When ordered PdGe0.5Si0.5 (P4mm) is calculated with mBEEF, the cell volume per atom is 14.6 Å^3/atom. When AgZrBa (P4/nmm) is calculated with DFT-PBEsol, the cell volume per atom is 29.3 Å^3/atom. We ran DFT-PBEsol on InGa3As4 (I-42m) and found that its cell volume per atom is 23.9 Å^3/atom. We ran rev-vdW-DF2 on ordered Ga0.25Al0.75As0.25Sb0.75 (Amm2) (at 4 GPa) and found that its cell volume per atom is 26.7 Å^3/atom. When SnSi2CGe2 (P3m1) is calculated with DFT (LDA), the cell volume per atom is 18.7 Å^3/atom. When TlPdMg4 (I422) is calculated with HSE12s+SOC, the cell volume per atom is 21.2 Å^3/atom. We ran DFT-HSE06 on Y2ScSi6 (P6/mmm) and found that its cell volume per atom is 18.3 Å^3/atom. When AuCuPd2 (P4/mmm) is calculated with DFT-r2SCAN, the cell volume per atom is 14.8 Å^3/atom. When MoNiAl2 (Fm-3m) (+3% biaxial strain in the (001) plane) is calculated with EAM (force field), the cell volume per atom is 15.1 Å^3/atom. When rock-salt HfN (Fm-3m) is calculated with DFT-r2SCAN, the cell volume per atom is 11.5 Å^3/atom. When HfN (Fm-3m) is measured, the volume is 11.53 Å³/atom (diffraction). When V2TiSb (Ama2) is calculated with DFT-r2SCAN, the cell volume per atom is 15.7 Å^3/atom. When BiIn4Sb3 (P-43m) is calculated with PET-OMAD-S (machine-learned potential), the cell volume per atom is 35.3 Å^3/atom. When MgTe (R3m) is calculated with SevenNet-l3i5 (machine-learned potential), the cell volume per atom is 34.6 Å^3/atom. As measured, MgTe (P63mc) has a volume of 33.00 Å³/atom (diffraction). We ran DFT (LDA) on Pt4ScHfMg2Sr2 (C222) and found that its cell volume per atom is 21.4 Å^3/atom. When IBr (P21/c) (at 4 GPa) is calculated with BEEF-vdW, the cell volume per atom is 32.3 Å^3/atom. When PbCs2Cl6 (P-3m1) is calculated with r2SCAN+rVV10, the cell volume per atom is 30.6 Å^3/atom. As measured, PbCs2Cl6 (Fm-3m) has a volume of 31.38 Å³/atom (diffraction). We ran PET-OMat-S+D3(BJ) (machine-learned potential) on Al3As2Sb (P3m1) and found that its cell volume per atom is 24.8 Å^3/atom. When Cd4MgAgLa (P4/mmm) is calculated with PET-OMAD-S (machine-learned potential), the cell volume per atom is 24.3 Å^3/atom. We ran MS1 on Ru3Sc2Hf (P4/mmm) and found that its cell volume per atom is 16.5 Å^3/atom. We ran MS1 on Ta3C2S (P63/mmc) and found that its cell volume per atom is 12.4 Å^3/atom. When hcp Co (P63/mmc) (+2% uniaxial strain along [1-100]) is calculated with DFT-r2SCAN, the cell volume per atom is 10.7 Å^3/atom. Experiment gives unstrained Co (P63/mmc) a volume of 11.07 Å³/atom (diffraction). When Ta2O5 (Pmmn) (+1% uniaxial strain along [001]) is calculated with DFT-r2SCAN, the cell volume per atom is 13.9 Å^3/atom. In experiments on unstrained Ta2O5 (Pmmm), the volume is 12.73 Å³/atom (diffraction). When Sn2HfSSe5 (P3m1) is calculated with r2SCAN+D3(BJ), the cell volume per atom is 25.5 Å^3/atom. When CrB-type MoB is calculated with r2SCAN-L, the cell volume per atom is 10.4 Å^3/atom. When MoB (I41/amd) is measured, the volume is 10.23 Å³/atom (diffraction). When Ag3AlGa2O6 (C2/m) is calculated with DFT (LDA), the cell volume per atom is 11.2 Å^3/atom. We ran DFT-PBEsol on Be5MgS2Te4 (P3m1) (+3% uniaxial strain along [0001]) and found that its cell volume per atom is 21.2 Å^3/atom. We ran TPSS on Ag2LaCa (Fm-3m) and found that its cell volume per atom is 26.2 Å^3/atom. When In2ZrY (Fm-3m) is calculated with r2SCAN+D3(BJ)-ATM, the cell volume per atom is 23.9 Å^3/atom. When Zr2CTe (P63/mmc) is calculated with DFT-r2SCAN, the cell volume per atom is 18.2 Å^3/atom. When KSbS2 (C2/c) (+0.75% uniaxial strain along [010]) is calculated with DFT-PBEsol, the cell volume per atom is 28.8 Å^3/atom. We ran DFT-PBEsol on BiTaSe4 (I41/a) and found that its cell volume per atom is 26.8 Å^3/atom. We ran vdW-DF3-opt1 on Pb2GeO4 (P1) and found that its cell volume per atom is 16.2 Å^3/atom.